Within DFT (r2SCAN), Ag2PdP2O7 in C2/c is found to have a V/N of 14 Å^3/atom. In experiments on it, the volume is 13.71 Å³/atom (293 K, diffraction).